| formula | symmetry | system | method | theoretical E$_{g}$ [eV] | measured |
|---|---|---|---|---|---|
| Cs$_{2}$F$_{6}$HeSi | I4/mmm | - | r2SCAN0 | 10.01 | - |
| titanium iron carbide Ti$_{3}$Fe$_{3}$C | P4/nmm | - | r2SCAN meta-GGA | 0.00 | - |
| O$_{6}$SbSr$_{2}$Y | Fm$\bar{3}$m | - | r2SCANh | 5.54 | - |
| Pd6SnBi2 | I4mm | - | r2SCAN meta-GGA | 0.00 | - |
| Tl2ThCl6 | P21/c | - | HSE06 hybrid DFT | 5.20 | - |
| sodium silver antimonide Na$_{2}$AgSb | Cmcm | - | r2SCAN meta-GGA | 0.88 | - |
| CsKO$_{5}$SrW | P4/nmm | - | r2SCAN meta-GGA | 3.24 | - |
| strontium chromium nitride Sr$_{2}$CrN$_{3}$ | P$\bar{1}$ | - | HSE06 hybrid DFT | 1.95 | - |
| cesium sodium indium fluoride Cs$_{2}$NaInF$_{6}$ | Fm$\bar{3}$m | - | HSE06 hybrid DFT | 7.91 | - |
| LiBO2 | I-42d | - | GW (G₀W₀@r2SCAN) | 10.83 | LiBO2 (P21/c): optical gap 7.56 eV (vacuum-UV transmission cutoff) |
| sodium vanadium hydride NaVH$_{4}$ | P4/mmm | - | r2SCAN meta-GGA | 0.00 | - |
| Sn4SCl6 | Imm2 | - | HSEsol | 2.55 | - |
| TlBiTe2 | R-3m | - | HSE06 hybrid DFT | 0.67 | - |
| Cs2P3 | Fmmm | - | DD-RSH-CAM with spin-orbit coupling | 1.94 | - |
| BrCl$_{2}$La$_{2}$ | C2/m | - | r2SCAN+rVV10 | 0.34 | - |
| copper beryllium sulfide Cu$_{2}$BeS$_{2}$ | I$\bar{4}$2d | - | HSE06 hybrid DFT | 2.17 | - |
| VWB2 | Amm2 | - | r2SCAN meta-GGA | 0.00 | - |
| K₃RbO₂ | P-4m2, no. 115 | - | HSE06 hybrid DFT | 2.92 | - |
| I$_{2}$LaNSr | Ima2 | - | HSE06 hybrid DFT | 3.02 | - |
| gold gallium chloride AuGaCl$_{5}$ | C2 | - | HSE06 hybrid DFT | 2.23 | - |
| lithium strontium calcium hydride Li$_{2}$SrCaH$_{6}$ | P4/mmm | - | r2SCAN+rVV10 | 1.84 | - |
| cesium palladium thorium chloride CsPdThCl$_{7}$ | Pm | - | HSE06 hybrid DFT | 2.89 | - |
| intermetallic LiZrIrSn | F$\bar{4}$3m | start: r²SCAN | GW (G₀W₀@r2SCAN) | 1.98 | - |
| intermetallic NiCd$_{2}$ | P4/mmm | - | r2SCAN meta-GGA | 0.00 | - |